First-principles data

P₂NH₃I₄ in P1 | HSE | calculated bandgap energy 1.88 eV
CuZnBS₃ in C222₁ | HSE | calculated bandgap energy 2.97 eV
B1 calcium polonide | HSEsol | calculated bandgap energy 1.99 eV
RaMo₃Sb₃ in P6₃/m | r²SCAN | calculated bandgap energy 0.00 eV
double perovskite Cs₂LiLuCl₆ | r²SCAN0 | calculated bandgap energy 7.83 eV
CaCu₂S₂ in P3̄m1 | HSE | calculated bandgap energy 2.48 eV
KNaSe₂ in P6₃/mmc | HSE | calculated bandgap energy 1.55 eV
defect chalcopyrite zinc aluminum selenide | r²SCANh | calculated bandgap energy 3.46 eV [experiment: band gap = 3.52 eV (13 K, optical energy gap)]